| compound | space group | system | functional | remark | result | experimental value |
|---|---|---|---|---|---|---|
| La<sub>6</sub>P<sub>4</sub>TeSe | C2/m | - | HSE | - | formation energy -1.93 eV per atom | - |
| CsIrTe2 | P63/mmc | - | r²SCAN | - | calculated smallest direct gap 1.238 eV | - |
| Cs<sub>2</sub>KNaOI<sub>2</sub> | Immm | - | HLE16 | - | mean electronic relative permittivity 2.470; long-wavelength refractive index (mean over directions) 1.572 | - |
| Ba<sub>2</sub>Mg<sub>3</sub>Ge | R-3m | - | WC | - | density of states within about 0.2 eV of the Fermi level 0.693 states/eV per atom | - |
| TaNb<sub>4</sub>Mo | Cmmm | under uniaxial strain of -1% in the [100] direction | PET-OMAD-S (machine-learned potential) | - | energy relative to the unstrained cell 0.738 meV/atom; uniaxial stress, positive in tension -1.386 GPa | - |
| Ta<sub>2</sub>Te | P4/nmm | - | optB88-vdW | - | calculated band gap 0.00 eV | - |
| layered perovskite Rb<sub>2</sub>MgF<sub>4</sub> | - | under uniaxial strain of +1% in the [100] direction | GGA-PBEsol | - | lowest optical phonon at the zone centre (negative if imaginary) 79.06 cm⁻¹ | - |
| Sr<sub>2</sub>Si<sub>2</sub>As<sub>3</sub>P | C2 | - | HSE | - | hole mass (harmonic mean over directions) 0.317 m_e; energy of mixing from SrSiAs2 and SrSiP2 in the I-42d structure 1.262 meV/atom | - |
| BSF | P2<sub>1</sub>/m | - | HSE06+D3 | - | calculated smallest direct gap 4.193 eV | - |
| Cs<sub>2</sub>AuAs | Cmcm | (001) plane strained biaxially by -0.75% | DFT-LDA | doubtful: it relaxed to a cell whose proportions differ from the given one's by over 8% | energy relative to the unstrained cell 0.644 meV/atom; mean in-plane stress, positive in tension -0.440 GPa | - |
| TaPd | P4/nmm | (001) plane strained biaxially by -3% | PET-OMat-S (machine-learned potential) | - | lowest optical phonon at the zone centre (negative if imaginary) 118.9 cm⁻¹ | - |
| Mg<sub>2</sub>BeHg<sub>3</sub>Se<sub>3</sub>Te<sub>3</sub> | Cm | - | HISS | - | mean electron effective mass 0.12 electron masses | - |
| TaNbCo<sub>4</sub>Al<sub>6</sub> | I4/mmm | - | PET-OMat-S (machine-learned potential) | - | bulk modulus 164 GPa | - |
| GaAl<sub>6</sub>P<sub>4</sub>As<sub>3</sub> | R3m | (11-20) plane strained biaxially by +1% | GGA-PBEsol | - | energy relative to the unstrained cell 2.174 meV/atom; mean in-plane stress, positive in tension 1.615 GPa | - |
| NiSn | Pm-3m | - | r²SCAN | - | volume 15.8 Å³ per atom | NiSn (P63/mmc): volume 18.18 Å³/atom (diffraction) |
| Hf<sub>3</sub>TaC<sub>4</sub> | P4/mmm | - | GGA-PBEsol | - | bulk modulus 272 GPa | - |